We ran GW (G0W0@PBE) on ScBN₂ in R3m, no. 160 (at the lattice parameters of GaBN₂) and found that its calculated E_gap is 3.56 eV. When LiCu₇O₄ in C2/m, no. 12 is calculated with hybrid DFT (HSE06), the calculated E_gap is 2.43 eV. When CdS in P3m1 (-1.5% biaxial strain in the (0001) plane) is calculated with DFT (r2SCAN), the calculated E_gap is 1.53 eV. Experiment gives unstrained CdS (greenockite, P63mc) a band gap of 2.4 eV. When SrZrN₂ in R3̄m, no. 166 (biaxially strained by -2.4% in the (0001) plane, cell otherwise fixed) is calculated with SCAN, the calculated E_gap is 0.38 eV. When MoCr₃O₈ in P2/m, no. 10 (uniaxial [001] strain of -2.4%, laterally clamped) is calculated with DFT-PBE, the calculated E_gap is 0.00 eV. We ran hybrid DFT (HSE06) on alpha-PbO2-type titanium dioxide (biaxial ε_∥ = +3%, (010) plane) and found that its calculated E_gap is 3.63 eV. In experiments on TiO2 (Pbcn), the optical gap is 3.18 eV (nanostructure, roughly, taken as an indirect gap, at an unstated temperature, by EELS and diffuse reflectance, on a nanocrystalline powder). When thiospinel iron indium sulfide (non-spin-polarized) is calculated with DFT (r2SCAN), the calculated E_gap is 0.00 eV. Experimentally, FeIn2S4 (alloy, Fd-3m) has a band gap of 1.45 eV (80 K, optical transmission). We ran hybrid DFT (HSE06) on a sheet of CuO and found that its calculated E_gap is 0.00 eV.